Simulation summary

CuSn2As3 (copper tin arsenide) (space group Cc, #9) by r2SCAN+rVV10 -> elastic constant (C44) 27.9 GPa, elastic constant (C55) 28.6 GPa, elastic constant (C66) 35.8 GPa, elastic constant (C15) 10.3 GPa, elastic constant (C25) -10.2 GPa, elastic constant (C35) -0.4 GPa
C15H13N3O2 (space group P-1) by r2SCAN+rVV10 -> bulk over shear modulus 2.04, longitudinal sound speed 3.72 km/s, transverse sound speed 2.03 km/s, mean sound speed 2.26 km/s, Debye temperature 322 K, minimum lattice thermal conductivity 0.99 W/(m K)
H2BOF3 (space group P2_1/c, #14) by r2SCAN+rVV10 -> elastic constant (C44) 15.9 GPa, elastic constant (C55) 19.6 GPa, elastic constant (C66) 17.9 GPa, elastic constant (C15) 7.4 GPa, elastic constant (C25) -1.5 GPa, elastic constant (C35) 6.7 GPa
NdRu4Sb12 (neodymium ruthenium antimonide) (space group Im-3, #204) by DFT-r2SCAN -> absorption of a small sphere in water (400 to 700 nm) 7.4 μm²/μm³, absorption of a small sphere in water (700 to 1350 nm) 2.5 μm²/μm³
YCuSe2 (yttrium copper selenide) (space group C2/m, #12) by DFT-r2SCAN -> hole mass (normal to the bc plane) 0.54 m_e, hole mass (along c) 1.2 m_e, hole mass (along b) 1.2 m_e
Ir5Al6 (space group Immm) by DFT-r2SCAN -> unscreened plasma energy of free electrons 4.41 eV, least unscreened plasma energy over polarisations 3.13 eV, sunlight absorbed by an opaque piece 46 %, daylight through a 10 nm film 23 %, mean interband ε2 from 800 to 2500 nm 27
Fe-Co compound Fe2Co5 (space group C2/m, #12) by DFT-r2SCAN -> energy of formation -0.12 eV/atom
Co2Sr3O5Cl2 (space group Imm2, #44) by r2SCAN+U -> mean electron mass 4.70 m_e
La2Pt4CuSi3 (space group P-4m2) by DFT-r2SCAN -> bulk modulus 151 GPa
Y2Pd4GaGe3 (space group P-4m2) by DFT-r2SCAN -> resistivity times mean free path along worst axis 20.1 ×10⁻¹⁶ Ω m²
Ba-Ag-Ga-Al compound Ba2AgGa4Al3 (space group P-4m2, #115) by DFT-r2SCAN -> reflectance (450 nm) 57 %, reflectance (550 nm) 58 %, reflectance (633 nm) 54 %, reflectance (650 nm) 54 %
TlHgO5P (space group C2/c, #15) by DFT-r2SCAN -> electron mass (along b) 0.30 m_e, electron mass (at 7° from c) 0.37 m_e, electron mass (at 7° from the normal to the bc plane) 0.45 m_e
Mg2WRh3 (space group P4/mmm) by DFT-r2SCAN -> absorption of a small sphere in water (400 to 700 nm) 16 μm²/μm³, absorption of a small sphere in water (700 to 1350 nm) 4.4 μm²/μm³
Ca2MnSb2 (space group Cmc21) by DFT-HSE06 -> computed band gap 1.11 eV
BaSr2SnSe4 (space group Imma) by r2SCAN+rVV10 -> volume 31.2 Å³/atom
MgNpBr6 (magnesium neptunium bromide) (space group C2/m, #12) by r2SCAN+rVV10 -> nearest neighbours (Mg–Br) 2.66 Å, nearest neighbours (Np–Br) 2.73 Å
C12H30N2O7 (space group R3, #146) by r2SCAN+rVV10 -> electron mass (in the ab plane) 5.8 m_e, electron mass (along c) 6.4 m_e
K3PmTm2O6 (potassium promethium thulium oxide) (space group C2/m, #12) by DFT-r2SCAN -> nearest neighbours (Tm–O) 2.27 Å, nearest neighbours (Pm–O) 2.37 Å, nearest neighbours (K–O) 2.72 Å
Ir4AgB3 (iridium silver boride) (space group Pmmm, #47) by DFT-r2SCAN -> reflectance (450 nm) 46 %, reflectance (550 nm) 43 %, reflectance (633 nm) 44 %, reflectance (650 nm) 45 %
Mg-Ru-Zn compound MgRuZn (space group Imma, #74) by DFT-r2SCAN -> unscreened plasma energy of free electrons 5.25 eV, least unscreened plasma energy over polarisations 4.68 eV, lowest plasmon 15.98 eV, sunlight absorbed by an opaque piece 40 %, daylight through a 10 nm film 23 %, width of hyperbolic range 0.00 eV
Cs2Ga2O7B2 (space group P2_1/c, #14) by DFT-r2SCAN -> volume 16.3 Å³/atom; vs expt.: volume 16.25 Å³/atom (295 K, diffraction)
C5H12MnN2O9 (space group P-1, #2) by r2SCAN+U+rVV10 -> elastic constant (C45) 0.0 GPa, elastic constant (C46) -2.3 GPa, elastic constant (C56) -3.2 GPa
Ti-Cr-Mn compound TiCrMn (space group Amm2, #38) by DFT-r2SCAN -> energy of formation -0.01 eV/atom
YbP5O14 (space group C2/c, #15) by DFT-r2SCAN -> volume 12.7 Å³/atom
MgCd4Te5 (magnesium cadmium telluride) (space group I-4m2, #119) by r2SCAN+rVV10 -> electron density of states mass 0.12 m_e, effective density of conduction states at 300 K 1e+18 per cm³, distance to the next conduction band 1.26 eV, hole mass 0.69 m_e, hole density of states mass 1.6 m_e, effective density of valence states at 300 K 5.1e+19 per cm³
As2Se2S (space group P-1, #2) by r2SCAN+rVV10 -> electron mass (at 4° from a) 0.24 m_e, electron mass (at 17° from the normal to the ac plane) 1.1 m_e, electron mass (at 15° from the normal to the ab plane) 2.1 m_e
Ca6GeO8 (space group Fm-3m, #225) by DFT-r2SCAN -> elastic constant (C11) 222 GPa, elastic constant (C12) 62.5 GPa, elastic constant (C44) 72.9 GPa
Sc-Ti-Zn compound Sc2Ti3Zn2 (space group R3m, #160) by DFT-r2SCAN -> absorption of a small sphere in water (400 to 700 nm) 15 μm²/μm³, absorption of a small sphere in water (700 to 1350 nm) 4.8 μm²/μm³
Ti2SiAs3 (space group P-4m2) by DFT-r2SCAN (remark: metallic, and in good metals electrons carry most of the heat) -> bulk over shear modulus 1.70, longitudinal sound speed 6.15 km/s, transverse sound speed 3.53 km/s, mean sound speed 3.93 km/s, Debye temperature 462 K, minimum lattice thermal conductivity 1.2 W/(m K)
RuSbP (space group P2_1/c, #14) by DFT-r2SCAN -> mean Bader charge (Ru) -0.15 e, mean Bader charge (Sb) 0.40 e, mean Bader charge (P) -0.25 e
MgTi4S8 (magnesium titanium sulfide) (space group C2/m, #12) by DFT-r2SCAN -> colour CIELAB (L*) 63, colour CIELAB (a*) 3, colour CIELAB (b*) 16, colour CIELAB (C*) 17
Ba3CoMn2O9 (barium cobalt manganese oxide) (space group C2/m, #12) by DFT-HSE06 -> sizes of the largest moments within atomic spheres (Mn) 2.59 μB, sizes of the largest moments within atomic spheres (Co) 0.95 μB